Task: estimate the MACE-MPA-0 (machine-learned potential) result for NiSn₂ (space group P3̄m1, trigonal) (remark: without LO-TO splitting).
Answer: highest optical phonon frequency at Γ 193 1/cm

Q: What does PET-OMAD-S (machine-learned potential) give for InBr (indium monobromide) (space group Cmcm, orthorhombic) (remark: without LO-TO splitting)?
A: The highest optical phonon frequency at Γ is 97 1/cm.

Task: estimate the DFT (r2SCAN) result for WIr2Cu (space group P4/mmm) (remark: without LO-TO splitting).
Answer: highest optical phonon frequency at Γ 233 1/cm

Q: What does DFT-PBEsol give for TiCu₂Pt (space group Fm3̄m, cubic) (remark: without LO-TO splitting)?
A: The highest optical phonon frequency at Γ is 248 1/cm.

Task: estimate the DFT-PBEsol result for beta-brass (CuZn) (space group Pm-3m) (+2% biaxial strain in the (111) plane) (remark: without LO-TO splitting).
Answer: highest optical phonon frequency at Γ 218 1/cm

Task: estimate the PBEsol+D3 result for LiHgAs (space group F4̄3m, cubic) (remark: without LO-TO splitting).
Answer: highest optical phonon frequency at Γ 268 1/cm

Task: estimate the MACE-MPA-0 (machine-learned potential) result for ScYAlN₃ (space group P3m1, trigonal) (remark: without LO-TO splitting).
Answer: highest optical phonon frequency at Γ 649 1/cm

Task: estimate the DFT-PBE result for LiF (lithium fluoride) (at 5 GPa) (remark: without LO-TO splitting).
Answer: highest optical phonon frequency at Γ 325 1/cm
As measured, LiF (Fm-3m) at ambient pressure has a highest zone-centre phonon of 305.2 cm⁻¹.

Q: What does DFT-PBEsol give for MgZn2-type ZrOs₂ (remark: without LO-TO splitting)?
A: The highest optical phonon frequency at Γ is 242 1/cm.

Task: estimate the DFT-PBEsol result for Cd₂STe (space group P4̄m2, tetragonal) (remark: without LO-TO splitting).
Answer: highest optical phonon frequency at Γ 235 1/cm

Q: What does DFT-PBE give for B2 ruthenium monosilicide (+0.75% uniaxial strain along [110]) (remark: without LO-TO splitting)?
A: The highest optical phonon frequency at Γ is 234 1/cm.

Task: estimate the DFT (r2SCAN) result for CuWMoAl (space group F4̄3m, cubic) (remark: without LO-TO splitting).
Answer: highest optical phonon frequency at Γ 298 1/cm

Q: What does DFT-PBEsol give for hexagonal WC (space group P-6m2) (remark: without LO-TO splitting)?
A: The highest optical phonon frequency at Γ is 622 1/cm.

Q: What does PET-OMAD-S (machine-learned potential) give for B2 ScAg (space group Pm-3m) (remark: without LO-TO splitting)?
A: The highest optical phonon frequency at Γ is 171 1/cm.

Task: estimate the PET-OMAD-S+D3(BJ) (machine-learned potential) result for ScAl2GaN4 (space group R-3m) (remark: without LO-TO splitting).
Answer: highest optical phonon frequency at Γ 762 1/cm

Q: What does DFT-PBEsol give for GaCl₃ (gallium chloride) (space group R3̄c, rhombohedral) (remark: without LO-TO splitting)?
A: The highest optical phonon frequency at Γ is 310 1/cm.

Q: What does DFT-PBEsol give for Sc₂GaN₃ (space group P3̄m1, trigonal) (remark: without LO-TO splitting)?
A: The highest optical phonon frequency at Γ is 647 1/cm.

Task: estimate the DFT-PBE result for SrSi₂ (strontium disilicide) (space group R3̄m, rhombohedral) (remark: without LO-TO splitting).
Answer: highest optical phonon frequency at Γ 392 1/cm

Task: estimate the DFT-PBEsol result for CaSTe4 (space group Cmcm) (remark: without LO-TO splitting).
Answer: highest optical phonon frequency at Γ 264 1/cm

Task: estimate the PET-OMAD-S (machine-learned potential) result for YAg₂Al (space group Fm3̄m, cubic) (remark: without LO-TO splitting).
Answer: highest optical phonon frequency at Γ 198 1/cm

Q: What does PET-OMAD-S (machine-learned potential) give for LuRh₃B (space group Pm3̄m, cubic) (remark: without LO-TO splitting)?
A: The highest optical phonon frequency at Γ is 518 1/cm.

Task: estimate the DFT-PBEsol result for NbC (space group Fm-3m) (on the lattice of VC) (remark: without LO-TO splitting).
Answer: highest optical phonon frequency at Γ 790 1/cm

Q: What does DFT (LDA) give for AuCu3-type MgPd₃ (remark: without LO-TO splitting)?
A: The highest optical phonon frequency at Γ is 273 1/cm.

Task: estimate the PET-OMat-S (machine-learned potential) result for TaMoN₂ (space group P6₃/mmc, hexagonal) (remark: without LO-TO splitting).
Answer: highest optical phonon frequency at Γ 655 1/cm